Simulation summary

According to r2SCAN meta-GGA, a Cu$_2$CoZr(100) slab (space group I4/mmm) (7.2 Å film) has a WF of 4.13 eV.
According to MACE-MPA-0 (machine-learned potential), a neutral V$_{\mathrm{O}}$ center in InCu$_6$O$_8$Cl (space group Fm$\bar{3}$m) (32-atom cell, from the pure elements) has a defect formation energy of 2.18 eV.
According to MACE-MPA-0 (machine-learned potential), MoW$_3$Nb (space group Fmm2) has a lowest optical phonon frequency at Γ (imaginary shown as negative) of 69.38 cm^-1.
According to TPSS, AuAg$_3$Se$_2$ (space group I4$_1$32) (remark: doubtful: it includes the strain energy of another functional's geometry) has an enthalpy of formation of -0.04 eV/atom. As measured, it has a formation enthalpy of -77.17 kJ/mol (powder, 298.15 K, EMF of solid-state galvanic cells).
According to DFT (PBEsol), a Mn$_{\mathrm{Ti}}$ center (site 1 of 2) in Ti$_4$SrO$_8$ (space group R$\bar{3}$m) (1 in 8) has a density of states N(E) averaged over approximately E$_F$ ± 0.4 eV of 0.467 states/eV per atom, an electron spin polarization in an energy window around E$_F$ of 20.23 %, a cell spin magnetic moment of 5.612 Bohr magnetons and a maximum spin magnetic moment on a single atom of 3.950 Bohr magnetons.
At the HSE06 hybrid DFT level, Li2O (space group P42/mnm) shows a volume per atom of 9.3 Å³ per atom. When Li2O (Fm-3m) is measured, the volume is 8.19 Å³/atom (diffraction).
At the HSE06 hybrid DFT level, a Zn$_{\mathrm{Pd}}$ center (next to 2 Cu, 2 In and 8 Pd) in InCuPd$_6$ (space group P4/mmm) (1 in 24) shows a substitutional energy of -1.24 eV.
According to HSE06 hybrid DFT, the (0001) surface of MgAg3In3 (space group R-3) (11.1 Å film) has a calculated E$_g$ of 0.00 eV.